| formula | symmetry | functional | volume [Å³ per atom] | measured |
|---|---|---|---|---|
| monoclinic Cd4Mg2S4TeSe | Cm, monoclinic | DFT-PBEsol | 26.1 | - |
| monoclinic Al2Ga3P3Sb2 | Cm, monoclinic | PET-OMat-S (machine-learned potential) | 24.4 | - |
| Hf3TiS8 | R-3m | DFT-PBEsol | 21.3 | - |
| rhombohedral Pd6Ga6AlCd2 intermetallic | R-3, rhombohedral | MACE-MPA-0 (machine-learned potential) | 17.7 | - |
| 2H-CuAlO2 | P63/mmc | DFT-r2SCAN | 9.9 | volume 9.99 Å³/atom (diffraction) |
| monoclinic Ca5Au2 intermetallic | C2/c, monoclinic | DFT-PBEsol | 30.5 | volume 31.50 Å³/atom (diffraction) |
| monoclinic CdSbI | P21/m, monoclinic | rVV10 | 39.3 | - |
| rhombohedral La2Rh3Hg intermetallic | R-3m, rhombohedral | HSE12s | 20.1 | - |
| cubic beryllium selenide (BeSe2) | Pa-3, cubic | DFT-PBEsol | 16.8 | - |
| Bi2S2Te | R-3m | HSE06+D3 | 29.1 | - |
| monoclinic Ni2Hf6CO | C2/m, monoclinic | DFT-r2SCAN | 15.7 | - |
| tetragonal Co4ZnGa3 intermetallic | P4/mmm, tetragonal | DFT-PBEsol | 11.4 | - |